DFT results

| formula | symmetry | case | functional | remark | result | measured |
|---|---|---|---|---|---|---|
| rhombohedral Sb2Se3 | R-3m, No. 166 | - | PBE+D3(BJ) | without LO-TO splitting | highest-frequency Γ mode without LO–TO splitting 207 cm⁻¹ | Sb2Se3 (Pnma): highest zone-centre phonon = 213 cm⁻¹ (at 300 K, by Raman spectroscopy, on a single crystal) |
| Fe3Pt2Co3 | P-4m2, No. 115 | - | PET-OMat-S (machine-learned potential) | - | B0 160 GPa | - |
| Ti2ZrMoC4 | C2/m, No. 12 | -0.5% biaxial strain in the (001) plane | rSCAN | - | electronic density of states near the Fermi level (within about 0.2 eV) 0.327 states/eV per atom | - |
| PtTe2 | - | sheet, +4% biaxial strain in its plane | optB88-vdW | - | valence band maximum below the vacuum level 5.01 eV | - |
| CaMnSiO5 | C2/c, No. 15 | - | PBE+U | - | average volume per atom 11.3 Å³ per atom | - |
| SiP2O7 | P6_3/m, No. 176 | - | SevenNet-0 (machine-learned potential) | without LO-TO splitting | highest-frequency Γ mode without LO–TO splitting 1209 cm⁻¹ | SiP2O7 (cubic, Pa-3): highest zone-centre phonon = 1234 cm⁻¹ (polycrystal, Ag mode, Raman spectroscopy) |
| cobalt pentlandite (Co9S8) | - | +1.5% biaxial strain in the (110) plane | DFT-r2SCAN | - | average volume per atom 13.7 Å³ per atom | unstrained Co9S8 (Fm-3m): volume = 14.39 Å³/atom (diffraction) |
| YGa2N3 | P3m1, No. 156 | - | DFT-PBEsol | doubtful: it includes the strain energy of another functional's geometry | E_form -0.75 eV/atom | - |
| Cd2ZnSeTe2 | Imm2, No. 44 | +3% biaxial strain in the (100) plane, other dimensions held | HSE06@PBE | - | calculated Eg^dir 0.977 eV | - |
| Pb3TeO6 | P21/m | - | DFT (LDA) | - | CBM effective mass 1.00 m₀ | - |
| In3Ga2N5 | R-3m, No. 166 | - | MACE-MPA-0 (machine-learned potential) | - | min. optical phonon freq. at Γ (imag. as negative) -131.5 cm⁻¹ | - |
| GaAlNP | Pmm2 | +0.5% uniaxial strain along [100] | MACE-MPA-0 (machine-learned potential) | - | E_strained − E_unstrained 0.143 meV/atom; uniaxial stress σ (positive in tension) 0.594 GPa | - |
| h-BN | P6_3/mmc, No. 194 | - | DFT (LDA) | - | CBM effective mass 0.51 m₀ | - |
| AuCu2Sn | Amm2 | -1% biaxial strain in the (001) plane | DFT (LDA) | - | electronic density of states near the Fermi level (within about 0.2 eV) 0.284 states/eV per atom | - |
| NbNBr | Pmn2_1, No. 31 | +0.5% uniaxial strain along [100] | DFT (LDA) | - | electronic density of states near the Fermi level (within about 0.2 eV) 0.461 states/eV per atom | - |
| ZrNb | P21/m | - | PET-OMat-S (machine-learned potential) | - | E_form 0.07 eV/atom | - |
| Au10SnBi | C2, No. 5 | -0.8% uniaxial strain along [100] | MACE-MPA-0 (machine-learned potential) | - | average volume per atom 19.5 Å³ per atom | - |
| zinc-blende CdTe | - | - | DFT (LDA) | - | B0 49 GPa | bulk modulus = 42.4 GPa (cubic, 298 K) |
| LiRh | P-6m2 | -3% biaxial strain in the (0001) plane, other dimensions held | DFT-PBEsol | - | average nearest-neighbor distance ⟨dNN⟩ 2.557 Å; shortest Rh–neighbor distance in the first coordination shell 2.557 Å; largest Rh–ligand distance in the first coordination shell 2.631 Å | - |
| BaLaGaO4 | I4mm, No. 107 | +3% uniaxial strain along [001] | DFT-PBE | - | lattice parameter a 3.942 Å; cell length c 13.38 Å; density 6.545 g/cm³; shortest O–neighbor distance in the first coordination shell 1.968 Å; average lateral strain -0.736 % | - |
| Cd2CoWO6 | P2_1/c, No. 14 | - | PBE+U | - | largest on-site spin moment 2.740 Bohr magnetons | - |
| Pd2Si | Fm-3m | - | DFT-PBE | - | min. optical phonon freq. at Γ (imag. as negative) 181.1 cm⁻¹ | - |
| MgCd2CoO4 | Cm | - | DFT-r2SCAN | - | average volume per atom 13.9 Å³ per atom | - |
| PbGe | F-43m, No. 216 | - | LDA+SOC | - | electronic density of states near the Fermi level (within about 0.2 eV) 0.176 states/eV per atom; ⟨vF⟩ 7.930 10⁵ m/s | - |